When Ge1 In1 N2 Ta4 [No. 187] is calculated with HISS, the density of states within about 0.2 eV of the Fermi energy is 0.325 states/eV per atom.

We ran r2SCAN meta-GGA on I4 In1 K2 Na1 [No. 10] (+1.5% strain along [010], no Poisson relaxation) and found that its strain energy is 0.635 meV atom⁻¹ and its uniaxial normal stress (compression negative) is 0.318 GPa.

We ran r2SCAN meta-GGA on Cd7 Se4 Te3 [No. 160] and found that its density of states within about 0.4 eV of the Fermi energy is 0.225 states/eV per atom.

When C3 Ge1 Nb3 Sn1 [No. 160] is calculated with r2SCAN meta-GGA, the crystal density is 6.387 g/cm^3, the mean nearest-neighbour (NN) spacing is 2.148 Å, the a-axis length is 3.402 Å, the lattice parameter c is 39.39 Å and the mean distance between the Nb site and its first-shell neighbors is 2.077 Å.

As measured, Rh (fcc, Fm-3m) has a shear modulus of 150 GPa, a Young's modulus of 372 GPa and a Poisson's ratio of 0.26. We ran r2SCAN meta-GGA on Rh [No. 166] and found that its density of states within about 0.2 eV of the Fermi energy is 1.490 states/eV per atom, its average band velocity magnitude at E_F is 4.100 10⁵ m/s, its G_VRH is 128.2 GPa, its Young's modulus (Voigt–Reuss–Hill average) is 334.1 GPa, its energy relative to fcc is 31.18 meV atom⁻¹ and its ν_H is 0.302.

When Mg1 Pb1 Sn2 Te4 [No. 10] is calculated with HSE06 hybrid DFT (remark: doubtful: the gap is so narrow that the bands may be inverted), the effective mass of electrons is 0.20 mₑ.

We ran optB86b-vdW on Cu2ZnSnS4 [P-42m] and found that its density of states within about 0.2 eV of the Fermi energy is 0.090 states/eV per atom and its energy per atom referenced to the I-4 structure is 3.35 meV atom⁻¹.

We ran DFT (PBEsol) on Al3 Pd1 Zr2 [No. 166] (uniaxial strain ∥ [1-100]: -1.5%) (remark: without LO-TO splitting) and found that its ω_max(Γ) is 467 cm⁻¹.

We ran DFT-LDA on Al2 Ge1 Te1 [No. 122] (+2.25% [100]/[001] shear strain) and found that its computed minimum direct band gap is 0.917 eV.

We ran DFT (PBEsol) on Ag1 Cd1 Cu1 Se4 Si1 [No. 82] (uniaxial strain ∥ [110]: +1.2%) and found that its cell volume per atom is 23 Å³/atom.

We ran MACE-MPA-0 (machine-learned potential) on N1 Ni2 Si2 Sr1 [No. 139] (remark: without LO-TO splitting) and found that its ω_max(Γ) is 697 cm⁻¹.

When C3IN [P21/m] (at 6 GPa) is calculated with LDA+SOC (remark: without LO-TO splitting), the ω_max(Γ) is 2260 cm⁻¹.

When Nb2 S3 V1 [No. 155] is calculated with DFT (PBEsol), the formation enthalpy is -1.1 eV atom⁻¹.

When Cu3 Nb1 Ti2 [No. 187] is calculated with DFT (PBEsol), the formation enthalpy is 0.1 eV atom⁻¹.

Measurements on unstrained Te1 Zn1 (F-43m) find an electronic permittivity of 7.28. Measurements on unstrained Te1 Zn1 (cubic, F-43m) find a refractive index of 2.99 (at 633 nm). When Te1 Zn1 (+4.5% [001]/[110] shear strain) is calculated with PBEsol+U (remark: doubtful), the average high-frequency dielectric constant is 8.888 and the zero-frequency electronic refractive index (directional average) is 2.981.

When Ga2 Te3 [No. 109] ((001)-plane biaxial strain: -0.75%) is calculated with r2SCAN meta-GGA, the cell volume per atom is 35 Å³/atom.

When Ac1 K1 Te2 [No. 194] is calculated with DFT (PBEsol), the computed E_g is 1.7 eV.

We ran optB88-vdW on Au4 Ca1 Sb2 [No. 166] and found that its softest optical mode frequency at q = 0 (negative if unstable) is -43.57 cm⁻¹.

We ran DFT (PBEsol) on In2Ga2S2TeSe [Pm] and found that its a-axis length is 4.690 Å, its lattice constant b is 3.971 Å, its lattice parameter c is 10.43 Å, its crystal density is 5.469 g/cm^3, its mean nearest-neighbour (NN) spacing is 2.452 Å and its lattice angle β of the conventional cell is 90.70 degrees.

We ran r2SCAN meta-GGA on Pd2 Sr1 Zr1 [No. 123] (biaxially strained by -1.5% in the (001) plane, cell otherwise fixed) (remark: doubtful) and found that its average band velocity magnitude at E_F is 4.332 10⁵ m/s.

When SOCl2 [P21/m] is calculated with rVV10, the formation enthalpy is -0.7 eV atom⁻¹.

We ran DFT (PBEsol) on Cu1 Ni2 Zr1 [No. 139] and found that its formation enthalpy is -0.3 eV atom⁻¹.

When SrYGa4 [F-43m] is calculated with SevenNet-l3i5 (machine-learned potential), the cell volume per atom is 22 Å³/atom.

We ran DFT (PBEsol) on AlB2-type CrB2 and found that its softest optical mode frequency at q = 0 (negative if unstable) is 429.3 cm⁻¹.

We ran r2SCAN meta-GGA on As2 Ga2 In1 N1 [No. 44] (+3.38% [100]/[001] shear strain) (remark: without LO-TO splitting) and found that its ω_max(Γ) is 444 cm⁻¹.

We ran HSE06 hybrid DFT on LaSc5O9 [Cm] and found that its avg. distance from Sc to its 6 NNs is 2.166 Å and its avg. distance from La to its 6 NNs is 2.393 Å.

We ran PET-OMat-S (machine-learned potential) on Ca1 Ir2 Zr1 [No. 123] and found that its formation enthalpy is -0.6 eV atom⁻¹.

When Ag1 Pt4 Ti5 [No. 47] is calculated with MACE-MPA-0 (machine-learned potential), the formation enthalpy is -0.7 eV atom⁻¹.

We ran DFT (PBEsol) on Ga5P2Sb3 [Imm2] and found that its Θ_D (elastic) is 305.2 K.

We ran DFT (PBEsol) on Ba2 Pb1 Se4 Sr1 [No. 10] ((001)-plane biaxial strain: +1.5%) and found that its cell volume per atom is 32 Å³/atom.

We ran HSE06 hybrid DFT on ordered Cs0.5K0.5MgAs [No. 99] (in the unit cell of CsKMg2P2) and found that its computed minimum direct band gap is 2.045 eV.

We ran DFT (PBEsol) on scheelite-type HfGeO4 (+2.4% strain along [100], no Poisson relaxation) (remark: doubtful: two programs disagree under PBEsol) and found that its strain energy is 7.579 meV atom⁻¹.